formula & symmetry & system & method & remark & result & observed \\
\hline
hexagonal MnCo3 & No. 187 & - & SevenNet-0 (machine-learned potential) & - & c44 83.24 GPa; ν_VRH 0.303; longitudinal wave velocity of the polycrystalline aggregate 6.003 km/s; transverse elastic wave velocity in the polycrystal 3.190 km/s; θD^el 486.9 K & - \\
tetragonal Hf2MoN3 & No. 139 & - & MACE-MPA-0 (machine-learned potential) & - & c44 71.98 GPa; ν_VRH 0.340; longitudinal wave velocity of the polycrystalline aggregate 6.141 km/s; transverse elastic wave velocity in the polycrystal 3.023 km/s; θD^el 450.0 K & - \\
Cu2InScO4 & P-3m1 & - & SevenNet-0 (machine-learned potential) & - & c44 14.16 GPa; ν_VRH 0.382; longitudinal wave velocity of the polycrystalline aggregate 5.687 km/s; transverse elastic wave velocity in the polycrystal 2.483 km/s; θD^el 349.5 K & - \\
trigonal MgCdNF & No. 156 & - & PBE & - & c44 21.08 GPa; ν_VRH 0.361; longitudinal wave velocity of the polycrystalline aggregate 4.698 km/s; transverse elastic wave velocity in the polycrystal 2.190 km/s; θD^el 290.2 K & - \\
AgNiAsBr & R3m & - & PET-OMat-S (machine-learned potential) & - & c44 10.96 GPa; ν_VRH 0.392; longitudinal wave velocity of the polycrystalline aggregate 3.314 km/s; transverse elastic wave velocity in the polycrystal 1.396 km/s; θD^el 172.7 K & - \\
Pm & Fm-3m & - & LDA & - & c44 27.18 GPa; ν_VRH 0.291; longitudinal wave velocity of the polycrystalline aggregate 2.914 km/s; transverse elastic wave velocity in the polycrystal 1.583 km/s; θD^el 167.9 K & - \\
tetragonal Ba3ZrNb2O9 & No. 123 & - & MACE-MPA-0 (machine-learned potential) & - & c44 61.86 GPa; ν_VRH 0.289; longitudinal wave velocity of the polycrystalline aggregate 6.372 km/s; transverse elastic wave velocity in the polycrystal 3.471 km/s; θD^el 470.7 K & - \\
tetragonal HfSiS & No. 129 & - & PET-OMat-S (machine-learned potential) & - & c44 89.05 GPa; ν_VRH 0.213; longitudinal wave velocity of the polycrystalline aggregate 5.693 km/s; transverse elastic wave velocity in the polycrystal 3.438 km/s; θD^el 442.5 K & - \\
rhombohedral Pb2LaIrO6 & No. 148 & - & MACE-MPA-0 (machine-learned potential) & - & c44 34.11 GPa; ν_VRH 0.356; longitudinal wave velocity of the polycrystalline aggregate 3.556 km/s; transverse elastic wave velocity in the polycrystal 1.682 km/s; θD^el 225.9 K & - \\
rhombohedral Hf2Nb2CrN5 & No. 160 & - & SevenNet-0 (machine-learned potential) & - & c44 52.36 GPa; ν_VRH 0.409; longitudinal wave velocity of the polycrystalline aggregate 5.562 km/s; transverse elastic wave velocity in the polycrystal 2.178 km/s; θD^el 331.1 K & - \\
tetragonal Ge3C & No. 115 & - & vdW-DF & - & c44 68.25 GPa; ν_VRH 0.203; empirical Vickers hardness estimate 8.127 GPa; longitudinal wave velocity of the polycrystalline aggregate 5.360 km/s; transverse elastic wave velocity in the polycrystal 3.273 km/s; θD^el 403.3 K & - \\
hexagonal CdS & No. 186 & at the lattice parameters of CdSe & Stillinger-Weber (force field) & - & c44 33.64 GPa; ν_VRH 0.182; longitudinal wave velocity of the polycrystalline aggregate 4.625 km/s; transverse elastic wave velocity in the polycrystal 2.885 km/s; θD^el 312.9 K & unstrained CdS (hexagonal, P63mc): Poisson's ratio 0.38 (polycrystal, 293 K), Debye temperature 215 K; unstrained CdS (hexagonal, class 6mm, P63mc): transverse speed of sound 1800 m/s (piezoelectrically stiffened shear mode v4D); unstrained CdS (hexagonal, point group 6mm, P63mc): longitudinal speed of sound 4500 m/s, or 4.5 km/s (single crystal, extensional mode); unstrained CdS (wurtzite, P63mc): C44 15.04 GPa \\
tetragonal LuSi2TaO8 & No. 119 & - & SevenNet-l3i5 (machine-learned potential) & - & c44 91.93 GPa; ν_VRH 0.307; longitudinal wave velocity of the polycrystalline aggregate 7.181 km/s; transverse elastic wave velocity in the polycrystal 3.788 km/s; θD^el 566.8 K & - \\
hexagonal Sr3PBi & No. 187 & - & PET-OMat-S (machine-learned potential) & - & c44 8.63 GPa & - \\
cubic LiCa2Tl & No. 225 & - & r2SCAN & - & c44 31.19 GPa; ν_VRH 0.196; longitudinal wave velocity of the polycrystalline aggregate 3.718 km/s; transverse elastic wave velocity in the polycrystal 2.286 km/s; θD^el 246.2 K & - \\
trigonal HgZnSTe & No. 156 & - & SevenNet-0 (machine-learned potential) & - & c44 12.33 GPa & - \\
tetragonal MnFeCo & No. 107 & - & MEAM (force field) & - & c44 75.75 GPa; ν_VRH 0.355; longitudinal wave velocity of the polycrystalline aggregate 5.577 km/s; transverse elastic wave velocity in the polycrystal 2.647 km/s; θD^el 391.1 K & - \\
rutile SnO2 & No. 136 & TiO2 (rutile) type input geometry & rigid-ion Morse (force field) & - & c44 125.5 GPa & C44 103.1 GPa (single crystal, 300 K) \\
hexagonal Zr4AlN3 & No. 194 & - & PET-OMat-S (machine-learned potential) & - & c44 116.9 GPa; ν_VRH 0.238; longitudinal wave velocity of the polycrystalline aggregate 7.089 km/s; transverse elastic wave velocity in the polycrystal 4.158 km/s; θD^el 564.8 K & - \\
cubic Ti3Hg & No. 221 & - & PBEsol & - & c44 68.03 GPa; ν_VRH 0.315; longitudinal wave velocity of the polycrystalline aggregate 4.886 km/s; transverse elastic wave velocity in the polycrystal 2.539 km/s; θD^el 329.4 K & - \\
wurtzite AlAs & P63mc & - & MACE-MPA-0 (machine-learned potential) & - & c44 29.12 GPa; ν_VRH 0.323; empirical Vickers hardness estimate 5.206 GPa; longitudinal wave velocity of the polycrystalline aggregate 6.046 km/s; transverse elastic wave velocity in the polycrystal 3.095 km/s; θD^el 360.3 K & AlAs (F-43m): longitudinal speed of sound 5.7 km/s (approximate, derived from GaAs/AlAs superlattice line frequencies with elastic model, along growth axis, Raman folded acoustic phonons), Debye temperature 416 K (single crystal); AlAs (zincblende, F-43m): Poisson's ratio 0.3, Vickers hardness 5 GPa \\
RuCuAl4 & I422 & - & PET-OMat-S (machine-learned potential) & - & c44 41.94 GPa; ν_VRH 0.323 & - \\
InN & - & - & PBE & doubtful & c44 45.64 GPa; ν_VRH 0.314; empirical Vickers hardness estimate 7.793 GPa; longitudinal wave velocity of the polycrystalline aggregate 5.351 km/s; transverse elastic wave velocity in the polycrystal 2.784 km/s; θD^el 367.6 K & Vickers hardness 11.2 GPa, Debye temperature 674 K (300 K); InN (P63mc): C44 55 GPa (film, grazing-incidence inelastic x-ray scattering) \\
trigonal Sn2CdSeTe2 & No. 156 & - & PBE & - & c44 20.71 GPa; ν_VRH 0.370; longitudinal wave velocity of the polycrystalline aggregate 3.157 km/s; transverse elastic wave velocity in the polycrystal 1.434 km/s; θD^el 154.8 K & - \\